Computed values

When CaBi2 (Cmcm) is measured, the Debye temperature is 157 K (orthorhombic ZrSi2 type, single crystal, calorimetric, low-temperature specific heat in 500 Oe). rVV10 gives CaBi2 (Cmcm, no. 63) a longitudinal speed of sound of 2.78 km/s, a transverse speed of sound of 1.45 km/s and a Debye temperature of 150 K.
When Ti2CS (P63/mmc) is measured, the longitudinal speed of sound is 8.2 km/s (hexagonal 211 MAX phase, ceramic, 300 K, ultrasonic echo-pulse), the transverse speed of sound is 5248 m/s (polycrystal) and the Debye temperature is 611 K (211 MAX phase, calorimetric). r²SCAN+D4 gives H-phase Ti2CS a longitudinal speed of sound of 9.05 km/s, a transverse speed of sound of 5.54 km/s and a Debye temperature of 786 K.
When EuRu4Sb12 (Im-3) is measured, the Debye temperature is 262 K (filled skutterudite, single crystal, calorimetric, with separate Einstein mode). revPBE predicts that EuRu4Sb12 (Im-3) has a longitudinal speed of sound of 4.28 km/s, a transverse speed of sound of 2.34 km/s and a Debye temperature of 264 K.
Experiment gives TmNi2B2C (phase not stated) a Debye temperature of 320 K (1.5 to 400 K, calorimetric, specific heat). PBEsol gives TmNi2B2C (I4/mmm) a longitudinal speed of sound of 6.05 km/s, a transverse speed of sound of 3.05 km/s and a Debye temperature of 461 K.
In experiments on Co2Al5 (P63/mmc), the Debye temperature is 601 K (single crystal, calorimetric, relaxation calorimetry). LAK gives Co2Al5 (P6_3/mmc, no. 194) a longitudinal speed of sound of 7.64 km/s, a transverse speed of sound of 4.57 km/s and a Debye temperature of 628 K.
r²SCAN predicts that PdIn (Pm-3m) has a longitudinal speed of sound of 4.14 km/s, a transverse speed of sound of 1.82 km/s and a Debye temperature of 232 K.
Measurements on Cu2GeS3 (Cc) find a longitudinal speed of sound of 5.66 km/s (298 K, ultrasonic) and a Debye temperature of 254 K (300 K). vdW-DF-cx predicts that monoclinic Cu2GeS3 (Cc, no. 9) has a longitudinal speed of sound of 5.28 km/s, a transverse speed of sound of 2.72 km/s and a Debye temperature of 341 K.
Experimentally, CdSnAs2 (I-42d) has a transverse speed of sound of 2.06 km/s and a Debye temperature of 234 K (chalcopyrite, calorimetric, 0 K value, low-temperature specific heat). r²SCAN+D3 predicts that chalcopyrite CdSnAs2 has a longitudinal speed of sound of 4.03 km/s, a transverse speed of sound of 2.13 km/s and a Debye temperature of 232 K.
Experimentally, ZrCoSb (F-43m) has a longitudinal speed of sound of 5.488 km/s (half-Heusler, ceramic), a transverse speed of sound of 3.144 km/s (half-Heusler, ceramic) and a Debye temperature of 392 K (polycrystal, from elastic constants, from speeds of sound). optB88-vdW predicts that half-Heusler ZrCoSb has a longitudinal speed of sound of 5.47 km/s, a transverse speed of sound of 3.09 km/s and a Debye temperature of 383 K.
When FeSe2 (Pnnm) is measured, the Debye temperature is 366 K (calorimetric). RPBE predicts that marcasite-type FeSe2 (Pnnm) has a longitudinal speed of sound of 5.70 km/s, a transverse speed of sound of 3.55 km/s and a Debye temperature of 450 K.
As measured, RbF (Fm-3m) has a longitudinal speed of sound of 3.42 km/s (rock salt, polycrystal), a transverse speed of sound of 1.828 km/s (rock salt, 295 K, Hill average of single-crystal constants, ultrasonic pulse) and a Debye temperature of 216 K (NaCl structure, 298 K, from Debye-Waller factors, X-ray/neutron diffraction or Mossbauer). r²SCAN gives rock-salt RbF (Fm-3m) a longitudinal speed of sound of 3.56 km/s, a transverse speed of sound of 1.91 km/s and a Debye temperature of 219 K.
As measured, VN (Fm-3m) has a Debye temperature of 527 K (NaCl type, 298 K, diffraction, X-ray Debye-Waller factors). LDA predicts that rock-salt VN (Fm-3m) has a longitudinal speed of sound of 9.66 km/s, a transverse speed of sound of 5.26 km/s and a Debye temperature of 855 K.
In experiments on Ti2AlN (P63/mmc), the longitudinal speed of sound is 8.7 km/s (polycrystal, ultrasonic pulse echo), the transverse speed of sound is 5328 m/s (211 MAX phase) and the Debye temperature is 740 K (211 MAX phase, from elastic constants). PBEsol gives Ti2AlN (P6_3/mmc, no. 194) a longitudinal speed of sound of 8.69 km/s, a transverse speed of sound of 5.32 km/s and a Debye temperature of 746 K.
Experimentally, LiCl (Fm-3m) has a longitudinal speed of sound of 5.26 km/s (NaCl structure, polycrystal, derived from elastic constants and density, VRH average), a transverse speed of sound of 3.06 km/s (at 298 K) and a Debye temperature of 422 K. revPBE+D3 predicts that rock salt LiCl has a longitudinal speed of sound of 5.83 km/s, a transverse speed of sound of 3.57 km/s and a Debye temperature of 468 K.
Experiment gives Mg2Pb (Fm-3m) a Debye temperature of 244 K (300 K). AM05 gives Mg2Pb (Fm-3m, no. 225) a longitudinal speed of sound of 3.66 km/s, a transverse speed of sound of 2.17 km/s and a Debye temperature of 238 K.
r²SCAN predicts that melonite (NiTe2) has a longitudinal speed of sound of 3.08 km/s, a transverse speed of sound of 1.64 km/s and a Debye temperature of 169 K.
In experiments on Gd3Ga5O12 (Ia-3d), the longitudinal speed of sound is 6.393 km/s (garnet, single crystal, 298 K, Hill average of single-crystal constants, adiabatic, ultrasonic pulse), the transverse speed of sound is 3.528 km/s (garnet, single crystal, 293 K, Hill average of single-crystal constants, adiabatic, ultrasonic pulse) and the Debye temperature is 520 K. RPBE predicts that GGG (Gd3Ga5O12) has a longitudinal speed of sound of 5.92 km/s, a transverse speed of sound of 3.30 km/s and a Debye temperature of 470 K.
rev-vdW-DF2 gives LaCoGe3 (I4mm, no. 107) a longitudinal speed of sound of 4.82 km/s, a transverse speed of sound of 2.74 km/s and a Debye temperature of 342 K.
In the lab, LaV2Al20 (Fd-3m) shows a Debye temperature of 430 K (CeCr2Al20-type cubic, powder, calorimetric, heat capacity). r²SCAN+D3 gives LaV2Al20 (Fd-3m, no. 227) a longitudinal speed of sound of 7.50 km/s, a transverse speed of sound of 4.49 km/s and a Debye temperature of 583 K.
In experiments on MnGa4 (Im-3m), the Debye temperature is 389 K (cubic PtHg4 type, calorimetric, relaxation calorimetry). AM05 predicts that MnGa4 (Im-3m, no. 229) has a longitudinal speed of sound of 5.45 km/s, a transverse speed of sound of 3.28 km/s and a Debye temperature of 422 K.
Experimentally, YNi2B2C (I4/mmm) has a Debye temperature of 489 K (calorimetric, specific heat). r²SCAN+D4 gives YNi2B2C (I4/mmm, no. 139) a longitudinal speed of sound of 7.05 km/s, a transverse speed of sound of 3.66 km/s and a Debye temperature of 549 K.
Experimentally, YAl3(BO3)4 (R32) has a Debye temperature of 820 K (calorimetric, approximate, from specific heat at 1.5-25 K). r²SCAN predicts that huntite-type YAl3(BO3)4 has a longitudinal speed of sound of 9.35 km/s, a transverse speed of sound of 4.95 km/s and a Debye temperature of 782 K.
Experiment gives PbTe (Fm-3m) a longitudinal speed of sound of 2900 m/s (NaCl type), a transverse speed of sound of 1610 m/s (300 K, ultrasonic pulse-echo) and a Debye temperature of 127 K (NaCl type, 298 K, diffraction, X-ray Debye-Waller factors). BLYP gives rock-salt PbTe (Fm-3m) a longitudinal speed of sound of 2.88 km/s, a transverse speed of sound of 1.70 km/s and a Debye temperature of 163 K.
vdW-DF-cx predicts that Cu3Mg(OH)6Cl2 (P-3m1) has a longitudinal speed of sound of 5.00 km/s, a transverse speed of sound of 2.84 km/s and a Debye temperature of 423 K.